Calculations on ordered In0.5Sc0.5N in P-4m2 with DFT-PBEsol yield a ΔEf of -0.9 eV per atom. Calculations on lithium copper phosphide (Li2CuP) in P63/mmc with PET-OMAD-S (machine-learned potential) yield a G_VRH of 46.67 GPa, a Young's modulus (Voigt–Reuss–Hill average) of 112.0 GPa, an elastic tensor component C11 of 176.6 GPa, an elastic tensor component C12 of 42.40 GPa, an elastic tensor component C13 of 16.76 GPa and an elastic tensor component C33 of 91.00 GPa. With DFT-PBEsol, we obtain for HfSiC2 in P-4m2 (+2% equibiaxial strain in (001)) an elastic tensor component C44 of 32.90 GPa, a strain energy of 7.733 meV/atom, a mean biaxial stress (tension positive) of 4.684 GPa, a Hill-averaged Poisson ratio of 0.370, a longitudinal sound speed in the polycrystalline material of 5.540 km/s and a S-wave velocity of the polycrystalline material of 2.516 km/s. In experiments on Li (phase not stated), the electron–phonon coupling constant is 0.25 (point-contact (transport-like) lambda, free-electron model, point-contact spectroscopy). Calculations on Li in Im-3m (body-centred cubic before optimization) with DFT-r2SCAN yield an electron-phonon coupling constant λ of 0.431 and an electron mean free path λ (300 K) of 12.92 nm. Calculations on the Ta-Mo compound TaMo3 in P4/mmm (cell parameters taken from WMo3) with DFT-PBEsol (remark: doubtful) yield a density of states within about 0.2 eV of the Fermi energy of 0.509 states/eV per atom and a ⟨vF⟩ of 6.957 10⁵ m/s. Calculations on lanthanum niobium selenide (LaNbSe4) in C2/c with SevenNet-0 (machine-learned potential) yield a volume per atom of 27 Å³/atom. With PET-OMat-S (machine-learned potential), we obtain for B3P2Sb in Imm2 a ΔEf of -0.1 eV per atom. With WC, we obtain for the Ti-Ta-Nb compound TiTaNb2 in Fm-3m a density of states within about 0.2 eV of the Fermi energy of 1.867 states/eV per atom and a ⟨vF⟩ of 4.057 10⁵ m/s. Calculations on the Cu-In compound CuIn2 in I4/mcm (cell parameters taken from AgIn2) with DFT-PBEsol yield a ρλ product along [001] of 8.955 10⁻¹⁶ Ω m². With DFT (LDA), we obtain for calcium magnesium oxide (CaMg3O4) in Pm-3m (remark: doubtful: it includes the strain energy of another functional's geometry) a ΔE_mix vs. Fm-3m CaO and Fm-3m MgO of 130.8 meV/atom. With DFT (LDA), we obtain for ordered Sn0.5Ge0.5 in Pmma (remark: doubtful) a density of states within about 0.2 eV of the Fermi energy of 0.111 states/eV per atom. In experiments on ScB2 (P6/mmm) at ambient pressure, the resistivity is 55 μΩ cm. Calculations on AlB2-type ScB2 (external pressure of 6 GPa) with DFT-r2SCAN yield an electrical resistivity at 300 K of 8 micro-ohm cm. Experimentally, unstrained TiPbO3 (P4mm) has a volume of 12.62 Å³/atom (298 K, diffraction). Calculations on tetragonal TiPbO3 (+0.8% equibiaxial strain in (001)) with SevenNet-0 (machine-learned potential) (remark: doubtful: it relaxed to a cell whose proportions differ from the given one's by over 8%) yield a volume per atom of 14 Å³/atom. With PET-OMAD-S (machine-learned potential), we obtain for cubic ReO3 in Pm-3m (-1.5% [110] uniaxial strain) a strain energy of 2.241 meV/atom and a longitudinal stress in uniaxial tension (+) or compression (−) of -3.620 GPa. With HSE06+D3(BJ), we obtain for Al3PAs2 in P3m1 (-2% equibiaxial strain in (10-10)) a calculated direct band gap of 2.906 eV. Calculations on the W-Ta compound W3Ta in P42/mmc with MACE-MPA-0 (machine-learned potential) yield an elastic tensor component C44 of 60.28 GPa, a Hill-averaged Poisson ratio of 0.353, a longitudinal sound speed in the polycrystalline material of 4.519 km/s, a S-wave velocity of the polycrystalline material of 2.153 km/s and a Debye temperature derived from elastic moduli of 281.6 K. Calculations on Li2CAs2 in I4/mmm with PET-OMat-S (machine-learned potential) (remark: doubtful: the cell is unstable against strain in DFT) yield a B0 of 19 GPa. Measurements on unstrained GaN (2H, P63mc) find a band gap of 3.39 eV (300 K). With DFT-PBE, we obtain for gallium nitride (GaN) (-2.25% equibiaxial strain in (0001)) a calculated direct band gap of 2.022 eV. In the lab, unstrained GeO2 (tetragonal, P42/mnm) shows a shear modulus of 150 GPa (isotropic average), a Young's modulus of 378 GPa (isotropic average) and a Poisson's ratio of 0.26 (isotropic average). With DFT-PBEsol, we obtain for rutile GeO2 (+4.5% equibiaxial strain in (100)) a G_VRH of 119.0 GPa, a Young's modulus (Voigt–Reuss–Hill average) of 294.2 GPa, a strain energy of 44.62 meV/atom, a mean biaxial stress (tension positive) of 16.48 GPa and a Hill-averaged Poisson ratio of 0.236. With BLYP, we obtain for CrB-type NbB in Cmcm a density of states within about 0.2 eV of the Fermi energy of 0.258 states/eV per atom and a ⟨vF⟩ of 5.492 10⁵ m/s. In experiments on unstrained AlP (F-43m), the Debye temperature is 687 K (300 K). Calculations on zinc blende AlP (-1% [111] uniaxial strain) with DFT-PBEsol yield a longitudinal sound speed in the polycrystalline material of 7.958 km/s, a S-wave velocity of the polycrystalline material of 4.410 km/s and a Debye temperature derived from elastic moduli of 535.9 K. In the lab, Na (bcc, Im-3m) at ambient pressure shows a bulk modulus of 6.4 GPa. With DFT-PBEsol, we obtain for body-centered cubic Na (external pressure of 6 GPa) a B0 of 27 GPa. In the lab, unstrained ZnS (P63mc) shows a volume of 19.81 Å³/atom (diffraction). With Stillinger-Weber (force field), we obtain for wurtzite ZnS in P63mc (+0.5% uniaxial strain along [0001]) a volume per atom of 20 Å³/atom. Calculations on Sc2SeS in P4/mmm with PET-OMAD-S (machine-learned potential) yield a G_VRH of 48.82 GPa, a Young's modulus (Voigt–Reuss–Hill average) of 125.1 GPa, a maximum phonon frequency at Γ (simulation cell) of 291.5 cm^-1, a ΔE_mix vs. Fm-3m ScS and Fm-3m ScSe of 26.73 meV/atom, a Hill-averaged Poisson ratio of 0.281 and a longitudinal sound speed in the polycrystalline material of 5.940 km/s.